Calculated properties

## Cs2SeF2Cl4 [I4/mmm, #139]
r2SCAN50 results
calculated widest DOS gap near the Fermi level EF: 6.082 eV
calculated energy gap between occupied and unoccupied states: 6.082 eV

## Mo3WSe3Te5 [P1, #1], sulfur atom occupying a tellurium lattice site (site 2 of 5), site fraction 1/10
RS-DDH results
calculated widest DOS gap near the Fermi level EF: 0.943 eV
calculated energy gap between occupied and unoccupied states: 0.943 eV

## In2Al3N5 (indium aluminum nitride) [R3m, #160], lead atom occupying an indium lattice site (site 2 of 2), site fraction 1/6
HSE06 hybrid DFT results
calculated widest DOS gap near the Fermi level EF: 1.311 eV
calculated energy gap between occupied and unoccupied states: 0.000 eV

## Cd2SSe [Pm, #6]
DFT (PBEsol) results
calculated widest DOS gap near the Fermi level EF: 0.607 eV
calculated energy gap between occupied and unoccupied states: 0.607 eV

## β-Y2Si2O7 [C2/m, #12], titanium atom occupying a silicon lattice site, site fraction 1/6
r2SCAN meta-GGA results
calculated widest DOS gap near the Fermi level EF: 5.041 eV
calculated energy gap between occupied and unoccupied states: 5.041 eV

## wurtzite InN [P63mc, #186], selenium atom occupying an indium lattice site, site fraction 1/24
HSE06 hybrid DFT results
calculated widest DOS gap near the Fermi level EF: 0.576 eV
calculated energy gap between occupied and unoccupied states: 0.000 eV
measured: undoped InN (P63mc): band gap 0.69 eV

## CsKNaP (cesium potassium sodium phosphide) [P-3m1, #164], neutral potassium-on-sodium antisite defect, periodic cell with 32 atoms
PBEsol+D3 results
calculated widest DOS gap near the Fermi level EF: 0.306 eV
calculated energy gap between occupied and unoccupied states: 0.306 eV

## Ba2WO5 (barium tungsten oxide) [Pnma, #62], cobalt atom occupying a tungsten lattice site, site fraction 1/4
r2SCAN meta-GGA results
calculated widest DOS gap near the Fermi level EF: 0.480 eV
calculated energy gap between occupied and unoccupied states: 0.368 eV
measured: undoped Ba2WO5 (Pnma): band gap 3.9 eV (powder, UV-vis diffuse reflectance)

## TiS3 (titanium sulfide) [P21/m, #11], tungsten atom occupying a titanium lattice site, site fraction 1/8
B3PW91 results
remark: doubtful
calculated widest DOS gap near the Fermi level EF: 0.954 eV
measured: undoped TiS3 (P21/m): band gap 0.9 eV (77 K, photocurrent spectroscopy)

## Ag3VTe4 (silver vanadium telluride) [P-43m, #215], selenium atom occupying a tellurium lattice site, site fraction 1/16
CAM-B3LYP results
calculated widest DOS gap near the Fermi level EF: 3.671 eV
calculated energy gap between occupied and unoccupied states: 3.671 eV

## InGa2Al2Sb5 (indium gallium aluminum antimonide) [Cm, #8], lead atom occupying a gallium lattice site (site 1 of 2), site fraction 1/6
HSE06 hybrid DFT results
calculated widest DOS gap near the Fermi level EF: 0.594 eV
calculated energy gap between occupied and unoccupied states: 0.000 eV

## CdI2-type SiS2 [P-3m1], Pb substituting for Si, 1 in 9
rVV10 results
calculated widest DOS gap near the Fermi level EF: 0.542 eV
calculated energy gap between occupied and unoccupied states: 0.542 eV

## K2PbSnAs2 (potassium lead tin arsenide) [P3m1, #156]
HSE06 hybrid DFT results
calculated widest DOS gap near the Fermi level EF: 0.617 eV
calculated energy gap between occupied and unoccupied states: 0.617 eV

## Zn6S3Se2Te [Cm], neutral S vacancy (site 1 of 3), 36-atom cell
HSE06 hybrid DFT results
calculated widest DOS gap near the Fermi level EF: 2.086 eV
calculated energy gap between occupied and unoccupied states: 2.086 eV

## KTeOF3 [P21]
DFT-LDA results
calculated widest DOS gap near the Fermi level EF: 4.439 eV
calculated energy gap between occupied and unoccupied states: 4.439 eV

## K2SrThSe4 (potassium strontium thorium selenide) [P2/m, #10]
HSE06 hybrid DFT results
calculated widest DOS gap near the Fermi level EF: 2.813 eV
calculated energy gap between occupied and unoccupied states: 2.813 eV

## Cd3S2Te [Fdd2, #43], antimony atom occupying a tellurium lattice site, site fraction 1/4
HSE06 hybrid DFT results
calculated widest DOS gap near the Fermi level EF: 1.025 eV
calculated energy gap between occupied and unoccupied states: 0.000 eV

## RbLaS2 (rubidium lanthanum sulfide) [R-3m, #166], neutral rubidium monovacancy, periodic cell with 28 atoms
DFT (PBEsol) results
calculated widest DOS gap near the Fermi level EF: 2.604 eV
calculated energy gap between occupied and unoccupied states: 0.000 eV
measured: RbLaS2 (R-3m): band gap 3.84 eV (doped, band edge in photoluminescence excitation)

## InAlO3 (indium aluminum oxide) [R3, #146], zinc atom occupying an aluminum lattice site (site 2 of 2), site fraction 1/8
PBE0 results
calculated widest DOS gap near the Fermi level EF: 3.417 eV
net μ_spin per cell: 1 μ_B
highest spin moment of any atom: 0.158 μ_B

## chalcopyrite InCuSe2, hafnium atom occupying an indium lattice site, site fraction 1/8
HSE06 hybrid DFT results
calculated widest DOS gap near the Fermi level EF: 0.910 eV
calculated energy gap between occupied and unoccupied states: 0.000 eV
measured: undoped InCuSe2 (I-42d): band gap 1.03 eV

## Fr2GeAs2 [C2/c, #15]
HSE06 hybrid DFT results
calculated widest DOS gap near the Fermi level EF: 1.451 eV
calculated energy gap between occupied and unoccupied states: 1.451 eV

## Rb2LiTiCl6 (rubidium lithium titanium chloride) [P-3m1, #164]
r2SCAN meta-GGA results
calculated widest DOS gap near the Fermi level EF: 2.261 eV
calculated energy gap between occupied and unoccupied states: 0.593 eV

## Mg2Pb5S4Se3 [R3m]
HSE06 hybrid DFT results
calculated widest DOS gap near the Fermi level EF: 0.816 eV
calculated energy gap between occupied and unoccupied states: 0.816 eV

## ZnIn2S4, Hg substituting for In (4-fold site) in a sheet, 1 in 8
HSE06 hybrid DFT results
remark: doubtful: a missing or small moment may come from starting with too little spin, or none
calculated widest DOS gap near the Fermi level EF: 1.712 eV
net μ_spin per cell: 0.000 μ_B
highest spin moment of any atom: 0.000 μ_B

## PtSe2Br2, neutral bromine monovacancy in a sheet, periodic cell with 20 atoms
HSE06 hybrid DFT results
calculated widest DOS gap near the Fermi level EF: 0.774 eV
calculated energy gap between occupied and unoccupied states: 0.774 eV
net μ_spin per cell: 1 μ_B
highest spin moment of any atom: 0.377 μ_B

## Ca2SnO4 (calcium tin oxide) [Pbam, #55], yttrium atom occupying a calcium lattice site, site fraction 1/8
MS0 results
calculated widest DOS gap near the Fermi level EF: 3.173 eV
calculated energy gap between occupied and unoccupied states: 0.000 eV
measured: undoped Ca2SnO4 (Pbam): band gap 5.05 eV

## Zn7S4Se3 [R3, #146], iodine atom occupying a selenium lattice site, site fraction 1/6
AM05 results
calculated widest DOS gap near the Fermi level EF: 1.612 eV
calculated energy gap between occupied and unoccupied states: 0.000 eV

## CuBSSe [I212121, #24], aluminum atom occupying a boron lattice site, site fraction 1/10
DD-r2SCANH results
calculated widest DOS gap near the Fermi level EF: 2.670 eV
calculated energy gap between occupied and unoccupied states: 2.670 eV

## LiN3 (lithium nitride) [C2/m, #12], sodium atom occupying a lithium lattice site, site fraction 1/12
M05 results
calculated widest DOS gap near the Fermi level EF: 6.132 eV
calculated energy gap between occupied and unoccupied states: 6.132 eV

## Ba3Y4O9 (barium yttrium oxide) [R3, #146]
r2SCAN meta-GGA results
calculated widest DOS gap near the Fermi level EF: 3.879 eV
calculated energy gap between occupied and unoccupied states: 3.879 eV
measured: band gap 5.59 eV (powder, diffuse reflectance)

## Ba3TiSn2O9 (barium titanium tin oxide) [P-3m1, #164]
HSE06 hybrid DFT results
calculated widest DOS gap near the Fermi level EF: 4.300 eV
calculated energy gap between occupied and unoccupied states: 4.300 eV

## Zn3HgS3Se [R3m, #160], neutral selenium-on-sulfur antisite defect (site 5 of 6), periodic cell with 48 atoms
BLYP results
calculated widest DOS gap near the Fermi level EF: 0.491 eV
calculated energy gap between occupied and unoccupied states: 0.491 eV